Simulation summary

Crystal & Space group & System & lab value & Functional & Remark & Result \\
\hline
rock-salt silver bromide & - & -0.5% biaxial strain in the (111) plane & - & GFN1-xTB (tight binding) & - & strain energy E$_s$ 0.109 meV per atom; mean in-plane normal stress in the tension-positive convention -0.135 GPa \\
trigonal GaAl$_2$N$_3$ & P3m1, no. 156 & +1% biaxial strain in the (0001) plane, other dimensions held & - & PBEsol & - & directionally averaged hole effective mass (harmonic mean) 0.724 m_e; strain energy E$_s$ 3.178 meV per atom; mean in-plane normal stress in the tension-positive convention 4.812 GPa \\
orthorhombic In$_3$AlSb$_3$As & Pmmm, no. 47 & - & - & PBE & - & average volume per atom 26.4 Å3/atom \\
NbPtSe2Te2 & Pm & - & - & TPSS & doubtful: it includes the strain energy of another functional's geometry & formation energy -0.41 eV per atom \\
trigonal GaBSiO & P3m1, no. 156 & at 10 GPa & - & MACE-MPA-0 (machine-learned potential) & doubtful: it relaxed to a cell whose proportions differ from the given one's by over 8% & average volume per atom 11.7 Å3/atom \\
monoclinic Sn$_2$S$_3$Se & Cm, no. 8 & - & - & HSE06+D3(BJ) & - & calculated band gap 1.30 eV \\
orthorhombic Li$_4$C$_2$PN$_3$ & Amm2, no. 38 & - & - & PBEsol & - & calculated minimum direct band gap 2.104 eV \\
Ba3Ti2SnO9 & P4/mmm & at 4 GPa & - & PBE & - & volume strain ε$_V$ -2.435 % \\
orthorhombic VSbO$_2$Se$_2$ & Cmmm, no. 65 & - & - & PBEsol & - & net magnetic moment μ 0.00 μB/atom \\
trigonal Ga$_4$TeSe$_3$ & P$\bar{3}$m1, no. 164 & +6.75% shear strain between [11-20] and [0001] & - & r2SCAN+D3(BJ) & - & strain energy E$_s$ 2.716 meV per atom; τ 0.389 GPa \\
fluorite titanium dioxide & - & - & TiO2 (P42/mnm): volume 10.40 Å³/atom (diffraction) & SevenNet-l3i5 (machine-learned potential) & - & average volume per atom 9.4 Å3/atom \\
hexagonal Hf$_3$Nb$_2$Ga$_3$ & P6$_3$/mcm, no. 193 & - & volume 18.30 Å³/atom (diffraction) & PET-OMat-S (machine-learned potential) & - & average volume per atom 18.7 Å3/atom \\